First-principles data

| compound | space group | system | theory | remark | result | experiment |
|---|---|---|---|---|---|---|
| Na6Fe3P4O16 | P-1 | - | a learned potential, harmonic, on a structure that the potential relaxed and DFT didn't | - | lowest zone-center optical phonon frequency (MLIP, imaginary shown as negative) 63 1/cm; highest Γ-point phonon frequency without LO-TO splitting (machine-learning potential) 1138 1/cm; minimum phonon frequency over cell-doubling q-points with a machine-learned interatomic potential (negative values denote imaginary frequencies) 27 1/cm; frequency of the most unstable phonon mode with a machine-learned interatomic potential (negative, or 0 if all modes are stable) 0 1/cm; maximum phonon frequency (machine-learning potential) 1155 1/cm; average vibrational frequency calculated with a machine-learned force field 426 1/cm | - |
| AlWO4 | C2/m | - | r²SCAN | - | fully quasi-harmonic mean linear thermal expansivity at T = 300 K computed with r2SCAN 4.0 ×10⁻⁶ K⁻¹; r²SCAN fraction of the positive part of CTE(300 K) compensated by modes with γi < 0 2 %; phonon thermal conductivity divided by linear expansion coefficient at 300 K from r2SCAN 8.34 MW/m | - |
| Nb4MoGaAl2 | I4/mcm | - | isotropic Eliashberg theory in PBEsol | - | superconducting Tc within the isotropic approximation to Eliashberg theory 6.1 K | - |
| Mg2Fe3Si3N8 | P-4 | double counting: fixed, bands: r2scan, kelvin: 600 | r²SCAN+DMFT at 600 K with a fixed double counting, paramagnetic, with an assumed rate for phonons | - | ρ_DMFT(600 K) 6010 micro-ohm cm | - |
| Mg8Ni3Mn2O13 | Cm | (001) surface | r²SCAN+U | - | surface energy 1.40 J m⁻² | - |
| Ag3Cu3Cd3Sb4S12 | R3 | - | HSE06 | - | calculated band gap Eg 1.58 eV | - |
| As2TeS2 | Pnn2 | - | r²SCAN | - | cell volume per atom 28.3 Å3/atom | - |
| Cu2BeSiSe4 | I-4 | - | r²SCAN | - | pressure coefficient of the highest zone-center phonon frequency 10.25 cm⁻¹ per GPa; mode Grüneisen parameter γi for the highest zone-centre optical mode 1.65; dω/dP of the highest Raman-active mode 10.25 cm⁻¹ per GPa; smallest zone-centre mode Grüneisen parameter γi (ω > 50 cm⁻¹) -0.58; bulk modulus under hydrostatic pressure 76 GPa; highest zone-centre vibrational wavenumber excluding the longitudinal-optical (LO) shift 473 1/cm | - |
| Ga(SeO4)F | C2/c | - | G₀W₀@r²SCAN (with r²SCAN's spin-orbit coupling added) | - | calculated spin-orbit-corrected G0W0 minimum direct gap 6.47 eV; calculated energy of the minimum direct gap above Eg in G₀W₀ with SO coupling 0.00 eV | - |
| HfI | P4/nmm | - | r²SCAN+D4 | - | current spin polarization (I_maj − I_min)/(I_maj + I_min) 0.00 %; rms group velocity of electrons at the Fermi energy 2.64 10⁵ m/s; ωp (E ∥ a) 1.78 eV; intraband plasma frequency for b-axis polarisation 1.78 eV; ωp,c 1.35 eV; ωp,min over all directions 1.35 eV | - |
| EuNiIn4 | Cmcm | - | r²SCAN | - | volumetric mass density 8.17 g/cm3; formation energy ΔEcp relative to the most competing phases -8 meV atom⁻¹; cohesion energy 3.17 eV atom⁻¹; electronic density of states at the Fermi level N(EF) 0.39 per eV per atom | - |
| HgGa2S2 | R-3m | - | r²SCAN+rVV10 | - | cell volume per atom 23.6 Å3/atom | - |
| LiPd3H4 | Cccm | - | r²SCAN | - | enthalpy of formation -0.23 eV atom⁻¹ | - |
| Ag2AlBTe4 | I-4 | temperature: 900, bands: hse06, carriers: electrons, doping: 19 | AMSET without the carriers' screening of phonons (r²SCAN's bands fitted to HSE06's, with spin-orbit coupling) | - | inverse electron lifetime due to polar phonons in the impurity-free crystal at 900 K 86.6 per ps; AMSET thermopower at n = 10¹⁹ cm⁻³ and T = 900 K -404 μV/K | - |
| MgBe4TeSe4 | I-4 | - | a fit to the RPA's screening (on r²SCAN's bands) | - | inverse screening length μ 1.23 Å⁻¹ | - |
| Zn3BeSi2O8 | R3 | - | HSE06 | - | calculated Eg (direct) 5.35 eV | - |
| G-neodymium disilicate(101) surface | - | - | r²SCAN | - | surface energy 1.04 J m⁻² | - |
| Ra6ThO8 | Fm-3m | - | r²SCAN | - | shear modulus 33 GPa; Young's modulus 86 GPa | - |
| Al10Si2P7 | I-4m2 | - | r²SCAN | - | cell volume per atom 20.4 Å3/atom | - |
| CdAlGe3Si3AsS | R3m | - | Boltzmann equation in r²SCAN | - | r2SCAN BTE coherent share of κ_lat at 300 K 1.32 %; average phonon linewidth-to-frequency ratio at 300 K from the Boltzmann transport equation with r2SCAN 0.68 % | - |
| BiThTe | P4/nmm | - | r²SCAN | - | enthalpy of formation -1.07 eV atom⁻¹ | - |
| TlNpO4 | P21/c | temperature: 300 | HSE06 | - | κL along c at 300 K (HSE06, phonon BTE) 1.04 W m-1 K-1 | - |
| TiCoRuAl(331) surface | F-43m | spin-unpolarized | PBEsol | - | surface energy 3.00 J m⁻² | - |
| pre-perovskite lead titanate | - | - | HSE06 | - | cell volume per atom 14.8 Å3/atom | volume = 14.65 Å³/atom (293 K, diffraction) |
| Ti3Cr4C7(01-18) surface | R-3m | spin-unpolarized | PBEsol | - | surface energy 2.74 J m⁻² | - |
| Heusler ScPd2Al | Fm-3m | - | r²SCAN | - | enthalpy of formation -0.96 eV atom⁻¹ | - |
| TlBiTiSnO6 | R3m | - | r²SCAN | - | cell volume per atom 13.7 Å3/atom | - |
| CaHo2Te3 | P-3m1 | - | r²SCAN | 4f moments left out | total magnetic moment per atom 0.00 μB/atom | - |
| Li2Ti3Pd2AuAl3 | Imm2 | - | B3LYP | - | calculated Eg (direct) 1.42 eV; calculated E_gap with SO coupling 1.43 eV; volumetric mass density 6.19 g/cm3; formation energy ΔEcp relative to the most competing phases 9 meV atom⁻¹ | - |
| PtB5P7O26(171) surface | P2 | - | r²SCAN | may be polar | surface energy 0.93 J m⁻² | - |
| Li2Ca4SbAsO2 | P4/mmm | carriers: both | HSE06 with spin-orbit coupling where it matters, at 300 K | - | electron density-of-states effective mass (HSE06) 0.26 mₑ; HSE06 hole DOS mass 0.32 mₑ | - |
| (Se4S2)(Se6)2 | P-1 | - | perturbation theory (r²SCAN) | - | optical dielectric constant (AMSET input) 7.2 | - |